First-principles data

According to vdW-DF2, C5TiW4 [Amm2] has a volume of 11.2 Å³/atom.
At the r²SCAN+D3(BJ) level, alpha-tin(II) oxide [P4/nmm] (-3% uniaxial strain parallel to [110]) shows a volume of 16.9 Å³/atom. As measured, unstrained SnO (P4/nmm) has a volume of 18.13 Å³/atom (296 K, diffraction).
At the r2SCAN level, CuVO3 [Cmcm] shows a volume of 13.8 Å³/atom.
According to PET-OMAD-S (machine-learned potential), PdPt3Y2Zn2 [P3m1] has a volume of 18.1 Å³/atom.
At the PBEsol level, Ba3Ga3Ge2O14Sb [P321] shows a volume of 14.5 Å³/atom.
At the PBEsol level, CFLaN2 [P21/m] shows a volume of 13.1 Å³/atom.
At the optB88-vdW level, ScAgGa [P-6m2] shows a volume of 18.5 Å³/atom.
At the HSE06 level, BeCdTe4Zn2 [Pm] shows a volume of 28.6 Å³/atom.
According to LAK, Mg4PbSeTe4 [I4/mmm] (under 4 GPa pressure) has a volume of 26.0 Å³/atom.
At the PET-MAD-S 1.6 (machine-learned potential) level, Ti2Ru5Ir [Amm2] shows a volume of 14.2 Å³/atom.
At the PBEsol level, CuZnZr [P-6m2] shows a volume of 15.4 Å³/atom.
At the PET-OMat-S (machine-learned potential) level, CoRuSc2 [Fm-3m] shows a volume of 15.9 Å³/atom.